Calculated properties

Crystal & Symmetry & System & experiment & Functional & Result \\
\hline
CeSiO4 & I41/amd & - & volume 12.49 Å³/atom (diffraction) & MACE-MPA-0 (machine-learned potential) & cell volume per atom 13.0 Å³ per atom \\
Zr4VC2N3 & Imm2 & neutral N vacancy (site 1 of 3), 30-atom cell & - & HSE06 & DOS within ~0.4 eV of E$_F$ 0.297 states/eV per atom \\
platinum (Pt) & P6$_3$/mmc, hexagonal & (10$\bar{1}$1) surface, thickness t = 8.6 Å & bulk Pt (Fm-3m): band gap 0 eV (a metal, no gap) & r²SCAN & computed band gap E$_g$ 0.00 eV \\
AlIn$_3$P$_2$Sb$_2$ & Cmm2, orthorhombic & Sb-site Sn (Sn$_\text{Sb}$), 1/8 substitution & - & SevenNet-0 (machine-learned potential) & substitution energy E$_{sub}$ 0.50 eV \\
ZnZr$_4$Sb & P4/mcc, tetragonal & (101) surface, thickness t = 6.5 Å & - & PBEsol & work function 3.69 eV \\
CuCd2GaS4 & Cm & neutral Cu-on-Ga antisite, 32-atom cell, from the pure elements & - & PET-OMat-S (machine-learned potential) & defect formation energy 1.47 eV \\
Al$_4$NP$_2$As & Cm, monoclinic & neutral P vacancy defect (Vac$_\text{P}$) (site 2 of 2), calculated in a cell of 32 atoms & - & r²SCAN & total spin magnetic moment of the cell 1 Bohr magnetons; maximum atom-resolved spin moment 0.130 Bohr magnetons \\
Hf2SSe3 & P2/m & sheet, 1 layer & - & HSE06+D3 & effective mass of electrons 0.34 m_0 \\
Hg$_3$AgAu$_3$Mg$_2$ & Cm, monoclinic & - & - & r²SCAN & DOS within ~0.4 eV of E$_F$ 0.244 states/eV per atom \\
RhCuSe4 & P2/m & (100) surface, 9.6 Å film & - & r2SCAN+SOC & work function 5.85 eV \\
Hf$_2$Zr$_2$S$_6$TeSe & Cm, monoclinic & - & - & rev-vdW-DF2 & DOS within ~0.4 eV of E$_F$ 0.176 states/eV per atom; ΔH$_{mix}$ relative to ZrHfS$_3$Se (Cm) and ZrHfS$_3$Te (Cm) -0.891 meV atom⁻¹ \\
W$_2$TaTi$_2$N$_5$ & P3m1, trigonal & neutral W antisite on the Ti site (W$_\text{Ti}$) (site 2 of 2), calculated in a cell of 40 atoms & - & HSE06 & DOS within ~0.4 eV of E$_F$ 0.269 states/eV per atom \\